{"formula": "Li₈GaGe", "sg": "No. 166", "xc": "the RPA on formation and cohesion (on PBEsol's orbitals)", "formation energy in the random phase approximation [eV/atom]": -0.25, "cohesive energy E_coh from ACFDT-RPA [eV/atom]": 2.05}
{"formula": "Hf₂B₂C", "sg": "No. 166", "xc": "PBE", "net spin moment [μB per atom]": 0.00}
{"formula": "disodium selenate", "sg": "No. 227", "measured": "Na2SeO4 (Fddd): volume 13.94 Å³/atom (diffraction)", "xc": "r2SCAN", "volume per atom [Å^3/atom]": 12.3}
{"formula": "Pb2CdWO6", "sg": "Cm", "xc": "r2SCAN+rVV10", "volume per atom [Å^3/atom]": 14.9}
{"formula": "Cu₂B₂S₃", "sg": "No. 12", "xc": "PBE", "formation energy per atom [eV/atom]": -0.25}
{"formula": "Swarts reagent", "sg": "No. 173", "measured": "SbF3 (Ama2): density 4.38 g/cm³", "xc": "r2SCAN+D3", "crystal density [g/cc]": 4.35}
{"formula": "BaMn₂Si₂", "sg": "No. 139", "xc": "r2SCAN", "crystal density [g/cc]": 4.86, "cohesion energy [eV/atom]": 3.96, "density of states at the Fermi level [per eV per atom]": 0.199}
{"formula": "molybdenum dichloride", "sg": "No. 12", "case": "element: Mo", "xc": "r2SCAN+U+V", "mean r2SCAN linear-response U [eV]": 3.20, "r2SCAN linear-response inter-site V averaged over the ligands [eV]": 0.12}
{"formula": "BaFeNiAs₂", "sg": "No. 129", "xc": "PBE", "net spin moment [μB per atom]": 0.00}
{"formula": "VCoGe", "sg": "F-43m", "xc": "r2SCAN", "formation energy per atom [eV/atom]": -0.38}
{"formula": "BaSrMo2O6", "sg": "P4/mmm", "case": "no spin", "xc": "r2SCAN", "modulus of elasticity in shear [GPa]": 91.6, "modulus of elasticity in tension [GPa]": 238}
{"formula": "Tl2Hg3Te4", "sg": "C2/c", "measured": "volume 31.42 Å³/atom (293 K, diffraction)", "xc": "r2SCAN", "volume per atom [Å^3/atom]": 34.4}
{"formula": "KV₂F₇", "sg": "No. 139", "xc": "r2SCAN+U", "formation energy per atom [eV/atom]": -3.11}
{"formula": "LuAsO₃", "sg": "No. 160", "xc": "r2SCAN+rVV10", "net spin moment [μB per atom]": 0.00}
{"formula": "copper(II) metavanadate", "sg": "No. 98", "xc": "r2SCAN", "volume per atom [Å^3/atom]": 33.3}
{"formula": "Re₃Fe", "sg": "No. 194", "case": "transition: Curie", "xc": "PBE force theorem, Monte Carlo", "Curie temperature from the magnetic force theorem [K]": 301}
{"formula": "NiTcO₃", "sg": "No. 2", "xc": "r2SCAN+U", "volume per atom [Å^3/atom]": 10.3}
{"formula": "Sc₄In₂TeO₁₂", "sg": "No. 1", "xc": "r2SCAN", "crystal density [g/cc]": 5.45, "E_hull (compound itself excluded from the hull) [meV per atom]": 18, "cohesion energy [eV/atom]": 5.79}
{"formula": "KB₂O₃F", "sg": "No. 143", "xc": "r2SCAN", "crystal density [g/cc]": 2.61, "E_hull (compound itself excluded from the hull) [meV per atom]": 17, "cohesion energy [eV/atom]": 5.94}
{"formula": "K₃SbTe₄", "sg": "No. 217", "xc": "r2SCAN", "crystal density [g/cc]": 3.96, "E_hull (compound itself excluded from the hull) [meV per atom]": 17, "cohesion energy [eV/atom]": 2.60}
{"formula": "Ca₂MoCl₆", "sg": "No. 51", "xc": "r2SCAN+U+rVV10", "computed E_g^dir [eV]": 3.04}
{"formula": "WCrB₂", "sg": "No. 38", "xc": "r2SCAN", "net spin moment [μB per atom]": 0.00}
{"formula": "Na₃SbTe₄", "sg": "No. 217", "xc": "r2SCAN+rVV10", "volume per atom [Å^3/atom]": 31.8}
{"formula": "Pd₂Au₂PbSb₃", "sg": "No. 44", "xc": "r2SCAN", "modulus of elasticity in shear [GPa]": 24, "modulus of elasticity in tension [GPa]": 66}
{"formula": "LuTiTaO₆", "sg": "No. 33", "case": "start: r²SCAN", "xc": "G0W0 from r2SCAN", "minimum direct G0W0 band gap (r2SCAN starting point) [eV]": 5.72, "r2SCAN-based G0W0 direct–fundamental gap difference [eV]": 0.02}
{"formula": "Na2SiSe3", "sg": "Cc", "xc": "HSE06", "computed bandgap energy [eV]": 3.27}
{"formula": "KRe2N5", "sg": "R-3m", "xc": "r2SCAN+rVV10", "net spin moment [μB per atom]": 0.00}
{"formula": "NaTl₂VS₄", "sg": "No. 121", "xc": "r2SCAN", "crystal density [g/cc]": 4.97, "E_hull (compound itself excluded from the hull) [meV per atom]": 15, "cohesion energy [eV/atom]": 3.61}
{"formula": "rubidium hexafluoroplumbate(IV)", "sg": "No. 164", "xc": "r2SCAN+rVV10", "formation energy per atom [eV/atom]": -2.68}
{"formula": "EuYCo₂O₆", "sg": "No. 26", "xc": "r2SCAN", "formation energy per atom [eV/atom]": -2.43}
{"formula": "Y(BH₄)Br₂", "sg": "No. 23", "xc": "G0W0 with the Bethe-Salpeter equation (from r2SCAN)", "lowest direct excitonic transition energy from G₀W₀ and the Bethe–Salpeter equation [eV]": 5.00, "computed exciton binding energy included in the optical gap [eV]": 1.03}
{"formula": "Ti₁₅N₂", "sg": "No. 2", "xc": "r2SCAN", "crystal density [g/cc]": 4.63, "E_hull (compound itself excluded from the hull) [meV per atom]": 26, "cohesion energy [eV/atom]": 5.19, "density of states at the Fermi level [per eV per atom]": 0.75}